{"compound": "orthorhombic Hf2Br3Cl3", "space_group": "No. 59", "method": "HSE06", "calculated bandgap [eV]": 0.74}
{"compound": "tetragonal CuAuI4", "space_group": "No. 132", "method": "HSE06", "calculated bandgap [eV]": 0.20}
{"compound": "Li4Ba3Ti2N6", "space_group": "C2/m", "method": "HSE06 with spin-orbit coupling", "calculated bandgap [eV]": 2.20}
{"compound": "cubic nickel monoboride", "space_group": "No. 198", "method": "r2SCAN", "calculated bandgap [eV]": 0.00, "experiment": "NiB (Cmcm): band gap = 0 eV (metallic, no gap)"}
{"compound": "Sr3Al2N4", "space_group": "Pnna", "method": "HSE06", "calculated bandgap [eV]": 3.05}
{"compound": "rhombohedral Tl2Y2SnTe5", "space_group": "No. 160", "method": "HSE06", "calculated bandgap [eV]": 0.84}
{"compound": "BaGa2GeSe6", "space_group": "P1", "method": "HSE06", "calculated bandgap [eV]": 2.79, "experiment": "BaGa2GeSe6 (alloy, R3): band gap = 2.22 eV"}
{"compound": "rhombohedral NaRaSeF", "space_group": "No. 166", "method": "HSE06", "calculated bandgap [eV]": 3.40}
{"compound": "tetragonal Li2MgI4", "space_group": "No. 121", "method": "r²SCAN+rVV10", "calculated bandgap [eV]": 4.54}
{"compound": "tetragonal La2TaSbO8", "space_group": "No. 82", "method": "HSE06", "calculated bandgap [eV]": 5.25}
{"compound": "monoclinic CsLuCl4", "space_group": "No. 13", "method": "r²SCAN+rVV10", "calculated bandgap [eV]": 5.61}
{"compound": "K3NaPt2C4", "space_group": "P63mc", "method": "r2SCAN", "calculated bandgap [eV]": 0.98}
{"compound": "rhombohedral tungsten difluoride dioxide", "space_group": "No. 160", "method": "r²SCAN+rVV10", "calculated bandgap [eV]": 3.80}
{"compound": "KTcO(AsO4)", "space_group": "P-1", "method": "r2SCAN", "calculated bandgap [eV]": 1.12}
{"compound": "cubic BaF2", "space_group": "Fm-3m", "method": "DD-r²SCANH with spin-orbit coupling", "calculated bandgap [eV]": 11.74, "experiment": "band gap = 10.6 eV (probably a direct gap, at 298 K, by two-photon absorption)"}
{"compound": "tetragonal RbPaS3", "space_group": "No. 140", "method": "r2SCAN", "calculated bandgap [eV]": 1.49}
{"compound": "hexagonal KBaAs", "space_group": "No. 194", "method": "DD-RSH-CAM with spin-orbit coupling", "calculated bandgap [eV]": 1.27}
{"compound": "trigonal LiEuYF6", "space_group": "No. 149", "method": "r2SCAN", "calculated bandgap [eV]": 0.67}
{"compound": "tetragonal CuGaBr4", "space_group": "No. 82", "method": "HSE06", "calculated bandgap [eV]": 3.43}
{"compound": "hexagonal Y4Ni2Ge3Si3", "space_group": "No. 191", "method": "r2SCAN", "calculated bandgap [eV]": 0.00}
{"compound": "orthorhombic potassium copper trichloride", "space_group": "No. 63", "method": "r²SCAN+rVV10", "calculated bandgap [eV]": 0.79}
{"compound": "rhombohedral NaCuMnTe2", "space_group": "No. 160", "method": "HSE06", "calculated bandgap [eV]": 1.40}
{"compound": "monoclinic Cs3CuF5", "space_group": "No. 15", "method": "r2SCAN", "calculated bandgap [eV]": 1.97}
{"compound": "scheelite-type bismuth arsenate", "method": "HSE06", "calculated bandgap [eV]": 4.38}
{"compound": "monoclinic Li4CoRuO6", "space_group": "No. 5", "method": "r2SCAN", "calculated bandgap [eV]": 1.07}
{"compound": "trigonal Li5CuS3", "space_group": "No. 156", "method": "an optimally tuned hybrid with spin-orbit coupling", "calculated bandgap [eV]": 3.88}
{"compound": "cubic calcium carbide", "space_group": "No. 205", "method": "PBE", "calculated bandgap [eV]": 3.20}
{"compound": "Fr4Pd2Br5Cl3", "space_group": "Pmm2", "method": "r²SCAN+rVV10", "calculated bandgap [eV]": 1.74}
{"compound": "monoclinic Cs3Zn4Sb5O18", "space_group": "No. 5", "method": "r²SCAN+rVV10", "calculated bandgap [eV]": 1.83}
{"compound": "KCl2", "space_group": "I4/mmm", "method": "HSE06", "calculated bandgap [eV]": 3.42}
{"compound": "CdMoTeO6", "space_group": "P-421m", "method": "r²SCAN+rVV10", "calculated bandgap [eV]": 3.46, "experiment": "band gap = 3.59 eV (tetragonal)"}
{"compound": "monoclinic HfMoI2Br5", "space_group": "No. 13", "method": "r²SCAN+U+rVV10", "calculated bandgap [eV]": 2.63}